DFT results

Ti₂AgCu (P4mm) by PBEsol -> wavenumber of the lowest-lying optical phonon at the Brillouin zone centre (negative if imaginary) 153.2 cm-1
ferroelectric LiTaO₃, (11-20) surface plane, 10.3 Å thick film by LDA -> conduction band minimum below the vacuum level 3.80 eV
Cu₆Zn (R-3m) by PET-MAD-S 1.6 (machine-learned potential) -> bulk modulus B0 128 GPa
ε-FeSi-type NiSi, (001) surface plane, 4.5 Å thick film by PBEsol -> surface energy per unit area 1.20 J/m2
B20 RhGe by r²SCAN -> formation enthalpy -0.49 eV per atom; vs experimental value: RhGe (Pnma): formation enthalpy -113.8 kJ/mol (direct synthesis calorimetry)
Ag, (110) surface plane, 8.5 Å thick film by CHGNet 0.3.0 (machine-learned potential) -> surface energy per unit area 0.63 J/m2; vs experimental value: Ag (Fm-3m): mean surface energy 1.14 J/m²
rhombohedral WS₂, sheet, 3 monolayers by PW91 (remark: doubtful) -> IP 5.06 eV; vs experimental value: WS2 (R3m): ionisation energy 5.74 eV (film, 1 layer)
stannite Cu₂ZnGeS₄, neutral copper vacancy (VCu), periodic cell with 32 atoms by optB88-vdW -> calculated largest eigenvalue gap in the neighborhood of the Fermi level 0.730 eV, calculated ε(lowest unoccupied) − ε(highest occupied) 0.000 eV; vs experimental value: undoped Cu2ZnGeS4 (stannite, I-42m): band gap 2.25 eV (300 K, direct)